Calculated properties

Compound	Space group	Functional	Remark	Result	experimental value
C3Ge2Pb5	R3m, #160	PET-OMAD-S (machine-learned potential)	-	shear modulus (Hill average) 17.49 GPa; Young's modulus (Hill average) 47.51 GPa; elastic constant C11 80.45 GPa; elastic constant C12 39.46 GPa; elastic constant C13 41.12 GPa; elastic constant C33 102.0 GPa	-
GaAlSb2	P3m1	DFT (LDA)	-	shear modulus (Hill average) 32.44 GPa; Young's modulus (Hill average) 81.61 GPa; elastic constant C11 104.5 GPa; elastic constant C12 36.44 GPa; elastic constant C13 25.59 GPa	-
CdMgSe5Zn3	R3m, #160	PET-OMat-S (machine-learned potential)	-	shear modulus (Hill average) 21.16 GPa; Young's modulus (Hill average) 55.61 GPa; elastic constant C11 78.34 GPa; elastic constant C12 37.25 GPa; elastic constant C13 31.03 GPa; elastic constant C33 93.67 GPa	-
YN	P63/mmc	MACE-MPA-0 (machine-learned potential)	-	shear modulus (Hill average) 49.49 GPa; Young's modulus (Hill average) 128.2 GPa; Poisson's ratio (Hill average) 0.295	-
GeO8SiSn2	P2/m, #10	MACE-MPA-0 (machine-learned potential)	-	shear modulus (Hill average) 113.2 GPa; Young's modulus (Hill average) 286.5 GPa; Poisson's ratio (Hill average) 0.266; longitudinal speed of sound in a polycrystal 7.659 km/s; transverse speed of sound in a polycrystal 4.327 km/s; elastic Debye temperature 650.8 K	-
AlGa2InS6	R3, #146	MACE-MPA-0 (machine-learned potential)	-	shear modulus (Hill average) 21.02 GPa; Young's modulus (Hill average) 57.92 GPa; elastic constant C11 129.0 GPa; elastic constant C12 76.28 GPa; elastic constant C13 44.04 GPa; elastic constant C33 128.6 GPa	-
AlGa4As5	I-4	GFN1-xTB (tight binding)	-	shear modulus (Hill average) 27.26 GPa; Young's modulus (Hill average) 69.44 GPa; Poisson's ratio (Hill average) 0.274; Vickers hardness (empirical estimate) 4.117 GPa; longitudinal speed of sound in a polycrystal 4.269 km/s; transverse speed of sound in a polycrystal 2.384 km/s	-
Cd2MgZnSe4	P2221	MACE-MPA-0 (machine-learned potential)	-	shear modulus (Hill average) 16.56 GPa; Young's modulus (Hill average) 44.15 GPa	-
Nb2TaTi	Pmmm, #47	PET-OMAD-S (machine-learned potential)	-	shear modulus (Hill average) 19.92 GPa; Young's modulus (Hill average) 57.08 GPa; Poisson's ratio (Hill average) 0.432; longitudinal speed of sound in a polycrystal 4.092 km/s; transverse speed of sound in a polycrystal 1.412 km/s; elastic Debye temperature 185.1 K	-
MgCo2Sn2S2	C2/m	PET-OMat-S (machine-learned potential)	-	shear modulus (Hill average) 33.55 GPa; Young's modulus (Hill average) 85.26 GPa; Poisson's ratio (Hill average) 0.271; longitudinal speed of sound in a polycrystal 4.245 km/s; transverse speed of sound in a polycrystal 2.380 km/s; elastic Debye temperature 302.2 K	-
Sr2ZrTaO6	P4/mmm	PET-OMat-S (machine-learned potential)	-	shear modulus (Hill average) 74.36 GPa; Young's modulus (Hill average) 193.8 GPa; elastic constant C11 331.0 GPa; elastic constant C12 79.14 GPa; elastic constant C13 81.78 GPa; elastic constant C33 329.5 GPa	-
Bi2FeO6Sc	R3, #146	CHGNet 0.3.0 (machine-learned potential)	-	shear modulus (Hill average) 38.45 GPa; Young's modulus (Hill average) 100.2 GPa; elastic constant C11 160.0 GPa; elastic constant C12 84.59 GPa; elastic constant C13 50.69 GPa; elastic constant C33 104.5 GPa	-
As3GaIn2	P3m1, #156	DFT-r2SCAN	-	shear modulus (Hill average) 32.67 GPa; Young's modulus (Hill average) 83.15 GPa; elastic constant C11 109.1 GPa; elastic constant C12 38.90 GPa; elastic constant C13 32.85 GPa; elastic constant C33 121.5 GPa	-
Ga2O3	Pbcn	MACE-MPA-0 (machine-learned potential)	-	shear modulus (Hill average) 92.98 GPa; Young's modulus (Hill average) 241.7 GPa	Ga2O3 (C2/m): shear modulus = 79.9 GPa (single crystal, resonant ultrasound spectroscopy); Ga2O3 (β, C2/m): Young's modulus = 261 GPa (single crystal, nanomechanical resonators)
ZrMo3N4	P2/m	MACE-MPA-0 (machine-learned potential)	-	shear modulus (Hill average) 152.7 GPa; Young's modulus (Hill average) 398.3 GPa	-
alpha-Ti	P63/mmc	GFN1-xTB (tight binding)	-	shear modulus (Hill average) 56.03 GPa; Young's modulus (Hill average) 150.1 GPa; elastic constant C11 246.1 GPa; elastic constant C12 121.7 GPa; elastic constant C13 108.1 GPa; elastic constant C33 232.4 GPa	shear modulus = 43.8 GPa (293 K), Young's modulus = 116 GPa (hcp), C11 = 162.4 GPa (single crystal), C12 = 92 GPa (α, hexagonal close-packed, single crystal, 298 K, adiabatic), C13 = 69 GPa (α, hexagonal close-packed, single crystal, 298 K, adiabatic), C33 = 180.7 GPa (single crystal, 300 K)
ordered ZnS0.75Se0.25	P3m1, #156	PET-OMAD-S+D3(BJ) (machine-learned potential)	-	shear modulus (Hill average) 31.44 GPa; Young's modulus (Hill average) 83.09 GPa; elastic constant C11 123.5 GPa; elastic constant C12 61.59 GPa; elastic constant C13 46.57 GPa; elastic constant C33 142.4 GPa	-
MgO	Fm-3m	DFT-PBE	-	shear modulus (Hill average) 119.9 GPa; Young's modulus (Hill average) 285.0 GPa; elastic constant C11 275.0 GPa; elastic constant C12 91.09 GPa; elastic constant C44 143.2 GPa	shear modulus = 129 GPa, Young's modulus = 320 GPa (cubic), C11 = 294 GPa (periclase, single crystal, 298 K, adiabatic), C12 = 95 GPa (cubic, single crystal, 298 K), C44 = 156.13 GPa (single crystal, 298 K)
3R-S2W	R3m, #160	GFN1-xTB (tight binding)	doubtful: it relaxed to a cell whose proportions differ from the given one's by over 8%	shear modulus (Hill average) 38.57 GPa; Young's modulus (Hill average) 95.88 GPa; elastic constant C11 207.3 GPa; elastic constant C12 39.99 GPa; elastic constant C13 15.36 GPa	S2W (P63/mmc): Young's modulus = 302.4 GPa (monolayer)
AlMo	Cmmm, #65	PET-OMat-S (machine-learned potential)	-	shear modulus (Hill average) 74.04 GPa; Young's modulus (Hill average) 194.4 GPa; Poisson's ratio (Hill average) 0.313; longitudinal speed of sound in a polycrystal 6.391 km/s; transverse speed of sound in a polycrystal 3.333 km/s; elastic Debye temperature 447.1 K	-
Cl3Mn2N3Y2	P-6m2, #187	PET-OMat-S (machine-learned potential)	-	shear modulus (Hill average) 19.74 GPa; Young's modulus (Hill average) 52.20 GPa; elastic constant C11 123.3 GPa; elastic constant C12 81.19 GPa; elastic constant C13 15.20 GPa; elastic constant C33 50.03 GPa	-
CInSSc	P3m1, #156	PBE+D3(BJ)	-	shear modulus (Hill average) 21.12 GPa; Young's modulus (Hill average) 56.92 GPa; elastic constant C11 115.1 GPa; elastic constant C12 50.71 GPa; elastic constant C13 36.23 GPa	-
AsBInN	R3m, #160	PET-OMat-S (machine-learned potential)	-	shear modulus (Hill average) 50.10 GPa; Young's modulus (Hill average) 130.4 GPa; elastic constant C11 202.7 GPa; elastic constant C12 63.95 GPa; elastic constant C13 50.79 GPa; elastic constant C33 251.6 GPa	-
C2HfSi	P63mc, #186	PET-MAD-S 1.6 (machine-learned potential)	-	shear modulus (Hill average) 70.92 GPa; Young's modulus (Hill average) 185.5 GPa; elastic constant C11 280.3 GPa; elastic constant C12 95.56 GPa; elastic constant C13 89.85 GPa; elastic constant C33 343.8 GPa	-